{"compound": "Ba2LaRuO6", "space_group": "R-3", "method": "r²SCAN", "volume per atom [A^3/atom]": 16, "experiment": "Ba2LaRuO6 (P-1): volume = 15.59 Å³/atom (diffraction)"}
{"compound": "Pb2GeMgTe4", "space_group": "Cmmm", "method": "GGA-PBEsol", "volume per atom [A^3/atom]": 30}